{"formula": "TiMoS5", "sg": "Pmn21", "case": "at 2 GPa", "xc": "GFN1-xTB (tight binding)", "electronic DOS in a window of about ±0.4 eV centered on the Fermi energy [states/eV per atom]": 0.785}
{"formula": "trigonal Cd2AsCl", "sg": "P3m1", "xc": "PET-OMat-S (machine-learned potential)", "isotropic shear modulus μ (Hill approximation) [GPa]": 8.05, "VRH Young's modulus [GPa]": 21.70, "elastic stiffness c11 [GPa]": 55.47, "elastic stiffness c12 [GPa]": 35.26, "elastic stiffness c13 [GPa]": 11.17, "elastic stiffness c33 [GPa]": 23.13}
{"formula": "beta-trimagnesium diarsenide", "xc": "PBEsol", "calculated density [g/cm3]": 3.522, "average nearest-neighbor distance [Å]": 2.665, "lattice parameter along the a axis [Å]": 4.260, "unit cell dimension c [Å]": 6.684, "average of the 7 shortest interatomic distances from the As site [Å]": 2.753, "experiment": "a = 4.264, c = 6.738 Å (La2O3 type); Mg3As2 (cubic, Ia-3): density = 3.148 g/cm³ (298 K)"}
{"formula": "FeAsS", "sg": "P21/c", "case": "-4.5% biaxial strain in the (100) plane", "xc": "LDA", "remark": "doubtful", "reciprocal of the direction-averaged inverse hole effective mass [m₀]": 1.479, "E_strained − E_unstrained [meV per atom]": 89.47, "mean in-plane stress (negative in compression) [GPa]": -25.06}
{"formula": "Sn3CuO4", "sg": "P4mm", "case": "-1.6% biaxial strain in the (100) plane", "xc": "LDA", "remark": "doubtful: the run may have ended in a false, metastable or unconverged electronic or spin state", "electronic DOS in a window of about ±0.2 eV centered on the Fermi energy [states/eV per atom]": 0.342, "spin polarisation in the vicinity of the Fermi level [%]": 3.95, "largest single-site spin moment (m_max) [μB]": 0.190}
{"formula": "monoclinic Co4B3", "sg": "C2/c", "case": "under uniaxial strain of +3% in the [010] direction", "xc": "PBEsol", "lattice parameter along the a axis [Å]": 6.185, "b [Å]": 4.990, "unit cell dimension c [Å]": 7.454, "calculated density [g/cm3]": 7.850, "average nearest-neighbor distance [Å]": 1.949, "min. B–1NN distance [Å]": 1.871}
{"formula": "β-manganese(IV) oxide", "sg": "P4_2/mnm", "xc": "PW91", "remark": "not the ground state; doubtful: it includes the strain energy of another functional's geometry", "formation energy per atom [eV per atom]": -1.77, "experiment": "formation enthalpy = -520 kJ/mol (β, 298.15 K)"}
{"formula": "Ta2WMo2", "sg": "I4mm", "xc": "EAM (force field)", "average volume per atom [Å3/atom]": 16.6}
{"formula": "tetragonal HfMnLa2O6", "sg": "P4/mmm", "xc": "MACE-MPA-0 (machine-learned potential)", "average volume per atom [Å3/atom]": 13.6}
{"formula": "cubic RhMn3N", "sg": "Pm-3m", "xc": "PET-OMat-S (machine-learned potential)", "isotropic shear modulus μ (Hill approximation) [GPa]": 49.09, "VRH Young's modulus [GPa]": 132.5, "elastic stiffness c11 [GPa]": 212.1, "elastic stiffness c12 [GPa]": 114.0, "elastic stiffness c44 [GPa]": 49.10, "νH": 0.349}
{"formula": "cubic gallium(III) antimonide", "sg": "Pa-3", "xc": "MACE-MPA-0 (machine-learned potential)", "remark": "doubtful: it includes the strain energy of another functional's geometry", "formation energy per atom [eV per atom]": -0.07, "experiment": "GaSb (F-43m): formation enthalpy = -42 kJ/mol (298 K, thermochemical tables)"}
{"formula": "trigonal SnTiS3Te", "sg": "P3m1", "xc": "LDA", "remark": "doubtful: it includes the strain energy of another functional's geometry", "formation energy per atom [eV per atom]": -0.81}
{"formula": "BaPdF4", "sg": "I4/mcm", "xc": "revPBE", "remark": "doubtful", "reciprocal of the direction-averaged inverse hole effective mass [m₀]": 7.274}
{"formula": "La4AgHgCu2Sb8", "sg": "I-42m", "case": "-3% uniaxial strain along [001]", "xc": "PBE", "mean lateral strain ε_lat [%]": 0.824}
{"formula": "orthorhombic PdLi2P2O7", "sg": "Imma", "case": "under uniaxial strain of +1.5% in the [100] direction", "xc": "PBE", "average volume per atom [Å3/atom]": 13.1, "experiment": "unstrained PdLi2P2O7 (Imma): volume = 11.42 Å³/atom (diffraction)"}
{"formula": "trigonal Li13Ge5", "sg": "P-3m1", "xc": "r2SCAN+SOC", "electronic DOS in a window of about ±0.4 eV centered on the Fermi energy [states/eV per atom]": 0.161}
{"formula": "CsSrI3", "sg": "Pm-3m", "xc": "PBEsol", "remark": "doubtful", "reciprocal of the direction-averaged inverse hole effective mass [m₀]": 1.282}
{"formula": "rhombohedral InGaY2N4", "sg": "R3m", "case": "fixed Y2ScInN4 cell", "xc": "PBEsol", "reciprocal of the direction-averaged inverse hole effective mass [m₀]": 0.616}
{"formula": "orthorhombic AlGaN2", "sg": "Pmn2_1", "case": "+0.8% equibiaxial strain in (001)", "xc": "PBE", "CBM effective mass [m₀]": 0.24}
{"formula": "hexagonal CdScSi", "sg": "P-6m2", "xc": "PBE", "formation energy per atom [eV per atom]": -0.25}
{"formula": "cubic SrTiO3", "sg": "Pm-3m", "case": "started as Pm-3m", "xc": "PBE0", "calculated Eg [eV]": 4.18, "experiment": "band gap = 3.2 eV (bulk)"}
{"formula": "orthorhombic FeMg3F8", "sg": "Cmmm", "case": "under +3.6% shear between [010] and [100]", "xc": "PBEsol+U", "largest single-site spin moment (m_max) [μB]": 3.811}
{"formula": "Hf2Nb2TiC5", "sg": "I4mm", "xc": "PBEsol", "electronic DOS in a window of about ±0.2 eV centered on the Fermi energy [states/eV per atom]": 0.279}
{"formula": "hexagonal Au2La", "sg": "P6/mmm", "xc": "r²SCAN", "remark": "without LO-TO splitting", "ω_max(Γ) [cm^-1]": 134}